First-principles data

When MgZn2BeO4 (I-42m) is calculated with HSE06, the theoretical least direct gap is 3.99 eV and the theoretical band gap with spin-orbit coupling is 3.99 eV.
We ran HSE06 on TlPm(SO$_{4}$)$_{2}$ (C2/m) (remark: 4f levels left out) and found that its theoretical least direct gap is 6.75 eV.
We ran HSE06 on Ba3GeSe4 (Pm) and found that its theoretical least direct gap is 1.59 eV, its theoretical band gap with spin-orbit coupling is 1.39 eV and its theoretical least direct gap with spin-orbit coupling is 1.48 eV.
We ran HSE06 on Co$_{5}$GaS$_{8}$ (F$\bar{4}$3m) and found that its theoretical least direct gap is 1.11 eV.
When Ba$_{2}$SrMoO$_{6}$ (Fm$\bar{3}$m) is calculated with r2SCAN, the theoretical least direct gap is 2.56 eV.
When AgPSe3F6 (C2/m) is calculated with r2SCAN+rVV10, the theoretical least direct gap is 2.01 eV.
We ran HSE06 on Sc$_{3}$VO$_{7}$ (C222$_{1}$) and found that its theoretical least direct gap is 3.02 eV and its theoretical band gap with spin-orbit coupling is 2.90 eV.
Experiment gives BaHgSe2 (Pmc21) a band gap of 1.56 eV (optical diffuse reflectance spectroscopy). We ran HSE06 on BaHgSe$_{2}$ (Pmc2$_{1}$) and found that its theoretical least direct gap is 1.62 eV, its theoretical band gap with spin-orbit coupling is 1.47 eV and its theoretical least direct gap with spin-orbit coupling is 1.53 eV.
We ran HSE06 on Mg2Ta2O7 (P-1) and found that its theoretical least direct gap is 5.70 eV, its theoretical band gap with spin-orbit coupling is 5.57 eV and its theoretical least direct gap with spin-orbit coupling is 5.69 eV.
We ran HSE06 on C$_{6}$H$_{8}$Cl$_{8}$N$_{4}$Pt (Pnnm) and found that its theoretical least direct gap is 3.39 eV, its theoretical band gap with spin-orbit coupling is 3.39 eV and its theoretical least direct gap with spin-orbit coupling is 3.39 eV.
We ran HSE06 on Sc3AlSe6 (Cmc21) and found that its theoretical least direct gap is 2.15 eV and its theoretical band gap with spin-orbit coupling is 2.12 eV.
Experimentally, MoTe2 (2H, P63/mmc) has a band gap of 0.88 eV (300 K, infrared measurement at ambient conditions). Experimentally, MoTe2 (P63/mmc) has a smallest direct gap of 1.03 eV (room-temperature photoluminescence). When MoTe$_{2}$ (molybdenum ditelluride) (Cmce) is calculated with HSE06, the theoretical least direct gap is 1.45 eV, the theoretical band gap with spin-orbit coupling is 1.22 eV and the theoretical least direct gap with spin-orbit coupling is 1.24 eV.
We ran HSE06 on Eu$_{3}$Ga$_{2}$As$_{4}$ (C2/c) and found that its theoretical least direct gap is 0.64 eV.
We ran HSE06 on Fr$_{2}$NbIBr$_{5}$ (I4mm) and found that its theoretical least direct gap is 1.22 eV.
We ran r2SCAN on BaCa$_{2}$ZnS$_{4}$ (Cmcm) and found that its theoretical least direct gap is 2.77 eV.
We ran HSE06 on GaSnF$_{5}$ (C2/c) and found that its theoretical least direct gap is 4.97 eV, its theoretical band gap with spin-orbit coupling is 4.93 eV and its theoretical least direct gap with spin-orbit coupling is 4.94 eV.
We ran HSE06 on metavariscite AlPO$_{4}$·2H$_{2}$O and found that its theoretical least direct gap is 7.61 eV and its theoretical band gap with spin-orbit coupling is 7.61 eV.
We ran HSE06 on CsCeO(AsO$_{4}$) (C2/c) and found that its theoretical least direct gap is 3.82 eV, its theoretical band gap with spin-orbit coupling is 3.71 eV and its theoretical least direct gap with spin-orbit coupling is 3.71 eV.
We ran HSE06 on Y$_{5}$O$_{4}$F$_{7}$ (C2) and found that its theoretical least direct gap is 7.06 eV and its theoretical band gap with spin-orbit coupling is 7.00 eV.
When GeH$_{4}$ (germane) (P2$_{1}$2$_{1}$2$_{1}$) is calculated with HSE06, the theoretical least direct gap is 7.22 eV and the theoretical band gap with spin-orbit coupling is 7.19 eV.
We ran HSE06 on CsLuNiO3 (Cmcm) and found that its theoretical least direct gap is 3.61 eV.
When Li$_{4}$PbNiO$_{6}$ (C2) is calculated with HSE06, the theoretical least direct gap is 3.26 eV and the theoretical band gap with spin-orbit coupling is 2.91 eV.
When RaGa$_{2}$GeS$_{6}$ (P1) is calculated with r2SCAN, the theoretical least direct gap is 3.24 eV and the theoretical band gap with spin-orbit coupling is 3.20 eV.
When CsCuF$_{5}$ (Immm) is calculated with HSE06, the theoretical least direct gap is 2.60 eV.
When Mg$_{2}$BeCl$_{6}$ (C2/c) is calculated with HSE06, the theoretical least direct gap is 6.84 eV and the theoretical band gap with spin-orbit coupling is 6.78 eV.
When CuGa6Sb7Te8Cl24 (P-1) is calculated with HSE06, the theoretical least direct gap is 1.98 eV, the theoretical band gap with spin-orbit coupling is 1.64 eV and the theoretical least direct gap with spin-orbit coupling is 1.64 eV.
When NbP4O12 (C2/c) is calculated with HSE06, the theoretical least direct gap is 2.39 eV.
We ran HSE06 on TlCu$_{3}$Se$_{2}$ (C2/m) and found that its theoretical least direct gap is 0.92 eV, its theoretical band gap with spin-orbit coupling is 0.62 eV and its theoretical least direct gap with spin-orbit coupling is 0.85 eV.
When Cu$_{3}$Fe$_{4}$CmO$_{12}$ (Im$\bar{3}$) is calculated with HSE06, the theoretical least direct gap is 2.08 eV and the theoretical band gap with spin-orbit coupling is 1.82 eV.
When VO(OH)$_{2}$ (vanadyl hydroxide) (C2/c) is calculated with HSE06, the theoretical least direct gap is 3.30 eV.
We ran HSE06 on CaInCr$_{2}$O$_{8}$ (I$\bar{4}$m2) and found that its theoretical least direct gap is 2.01 eV.
We ran r2SCAN+rVV10 on C$_{9}$H$_{18}$Cl$_{4}$N$_{3}$O$_{2}$P$_{3}$ (P$\bar{1}$) and found that its theoretical least direct gap is 4.80 eV.